zinc-blende AlP [F-43m]; PET-OMat-S (machine-learned potential); V/N 20.9 A^3/atom
ThCr2Si2-type Co₂ScSi₂; LDA; V/N 12.9 A^3/atom
half-Heusler NiScSb; PBEsol+SOC; V/N 18.3 A^3/atom
PtHfSi [F-43m], +0.75% biaxial strain in the (111) plane; vdW-DF-cx; V/N 18.8 A^3/atom; vs expt.: unstrained PtHfSi (Pnma): volume = 15.91 Å³/atom (diffraction)